DFT results

| crystal | space group | case | functional | remark | result | measured |
|---|---|---|---|---|---|---|
| elpasolite YLiCs₂Cl₆ | Fm3̄m | - | PBE0@PBE | - | calculated bandgap energy 7.31 eV | band gap = 7.5 eV (estimate from optical spectroscopy) |
| TaNbS5 | Pmm2 | - | MACE-MPA-0 (machine-learned potential) | without LO-TO splitting | highest optical phonon frequency at Γ 383 cm-1 | - |
| hafnium niobium nitride HfNbN₂ | P4/mmm | - | RPBE+SOC | - | calculated bandgap energy 0.00 eV | - |
| Ti₆CN₅ | C2/m | +2% biaxial strain in the (100) plane, other dimensions held | DFT-PBEsol | - | density of states within about 0.4 eV of the Fermi energy 0.376 states/eV per atom; total energy per atom referenced to zero strain 15.61 meV/atom; ⟨σ∥⟩ (tension positive) 12.91 GPa | - |
| strontium gallium tantalum oxide Sr₂GaTaO₆ | I4/m | -1% uniaxial strain along [001] | DFT-PBEsol | without LO-TO splitting | highest optical phonon frequency at Γ 845 cm-1 | - |
| tantalum sulfide TaS₂ | - | 2D sheet, on the lattice of TaSe2 | DFT-PBE | - | mean NN distance 2.505 Å; z_max − z_min of the atomic positions 2.953 Å; mean distance between the sulfur site and the 3 closest atoms 2.505 Å | - |
| Nb | Im-3m | - | GFN1-xTB (tight binding) | - | G_VRH 35.32 GPa; VRH Young's modulus 94.83 GPa; C11 141.5 GPa; C12 79.78 GPa; C44 38.63 GPa; Poisson's ratio (Hill) 0.343 | shear modulus = 38.25 GPa (averaged experimental value referred to 0 K), Young's modulus = 100 GPa (bcc, 293 K), C11 = 236 GPa (bcc, single crystal), C12 = 135 GPa (single crystal, 300 K), C44 = 29 GPa (bcc), Poisson's ratio = 0.38 (annealed) |
| ordered MnSe₀.₅Te₀.₅ | - | 2D sheet | DFT-HSE06 | - | net magnetic moment μ 1.39 Bohr magnetons per atom | - |
| delafossite AlCuO₂ | R3̄m | +1.6% biaxial strain in the (0001) plane | DFT-PBEsol | - | calculated bandgap energy 1.93 eV | - |
| HfSiO₄ | C2/m | - | SevenNet-0 (machine-learned potential) | - | formation enthalpy -3.05 eV per atom | HfSiO4 (I41/amd): formation enthalpy = -2050 kJ/mol (powder, 298 K, drop solution calorimetry) |
| L10 FeNi | P4/mmm | -4.5% biaxial strain in the (001) plane | PET-OMat-S (machine-learned potential) | - | cell volume per atom 10.3 Å³ per atom | unstrained FeNi (P4/mmm): volume = 11.49 Å³/atom (diffraction) |
| ordered Tl₃Ta₀.₅Nb₀.₅O₄ | Amm2 | - | DFT-PBE | - | calculated bandgap energy 1.16 eV | - |